{"formula": "Li2SnF6", "sg": "P-31m", "xc": "RPBE", "volume [Å³/atom]": 12}
{"formula": "pyrite-type titanium dioxide", "xc": "rigid-ion Morse (force field)", "volume [Å³/atom]": 10, "experimental value": "TiO2 (P42/mnm): volume = 10.41 Å³/atom (diffraction)"}
{"formula": "ordered AlP0.5As0.5", "sg": "R3m, no. 160", "xc": "SevenNet-l3i5 (machine-learned potential)", "volume [Å³/atom]": 22}
{"formula": "TiW3Ge8", "sg": "Pm, no. 6", "xc": "PET-MAD-S 1.6 (machine-learned potential)", "volume [Å³/atom]": 16}
{"formula": "Si3CGe2", "sg": "P3m1, no. 156", "xc": "PET-OMat-S (machine-learned potential)", "volume [Å³/atom]": 18}
{"formula": "CaLa5", "sg": "C2/m, no. 12", "xc": "PBEsol", "volume [Å³/atom]": 35}
{"formula": "HfVO4", "sg": "P-421m", "xc": "MACE-MPA-0 (machine-learned potential)", "volume [Å³/atom]": 12}
{"formula": "Mn2Fe4CoNi", "sg": "P4mm, no. 99", "xc": "r²SCAN", "volume [Å³/atom]": 12}
{"formula": "wurtzite ZnO", "sg": "P63mc", "xc": "PBEsol", "volume [Å³/atom]": 12, "experimental value": "volume = 11.90 Å³/atom (293 K, diffraction)"}
{"formula": "ordered AlSb0.25As0.75", "sg": "P-43m, no. 215", "xc": "PBE", "volume [Å³/atom]": 25}
{"formula": "BN (boron nitride)", "sg": "Fmm2, no. 42", "xc": "rev-vdW-DF2", "volume [Å³/atom]": 9, "experimental value": "BN (F-43m): volume = 5.91 Å³/atom (diffraction)"}
{"formula": "ordered Ga0.25Al0.75N", "sg": "P3m1, no. 156", "xc": "PBEsol", "volume [Å³/atom]": 11}